MoW2TaS8 [P3m1], +3% uniaxial strain along [1-100] | r2SCAN+D3(BJ) | volume per atom: 18.6 A^3/atom
ZrTiSi4 [C2/m] | WC | average DOS within approximately ±0.4 eV of the Fermi level: 0.314 states/eV per atom
CdMnS2 [P3m1] | PBE (remark: not the ground state) | magnetization M: 1.25 Bohr magnetons per atom
Nb2Hf3N5 [R-3m] | PBEsol | average DOS within approximately ±0.2 eV of the Fermi level: 0.357 states/eV per atom
AlSc5N6 [C2/m] | PBE (remark: doubtful: the gap is so narrow that the bands may be crossed or inverted) | calculated lowest direct bandgap: 1.208 eV
Al4Te2SeS [P3m1], -3% biaxial strain in the (0001) plane | PBE+D3 | strain energy: 15.74 meV per atom | mean in-plane stress σ∥ (positive = tensile): -3.224 GPa
γ-CuTi-type AgTi, +1.5% biaxial strain in the (001) plane | PW91 (remark: doubtful) | Fermi velocity averaged over the Fermi surface: 2.903 10⁵ m/s
L11 CuNi, at 3 GPa | PBE | volume per atom: 11.1 A^3/atom
VOCl [Pmmn], -1.6% biaxial strain in the (001) plane | r2SCAN+D3(BJ) | maximum spin magnetic moment on a single atom: 1.874 Bohr magnetons | strain energy: 5.643 meV per atom | mean in-plane stress σ∥ (positive = tensile): -3.267 GPa; vs observed: unstrained VOCl (Pmmn): ordered moment 1.3 μB (for V, 2 K, neutron powder diffraction)
Ge2HfSiO6 [P4/mmm] | PBE (remark: doubtful) | hole conductivity effective mass (directional harmonic mean): 1.520 m_e
HfPtS2Se2 [P2/m] | GW (G0W0@PBE) | calculated band gap: 1.15 eV
AlTiNbC [P3m1] | PBE (remark: doubtful: it includes the strain energy of another functional's geometry) | heat of formation: -0.67 eV atom⁻¹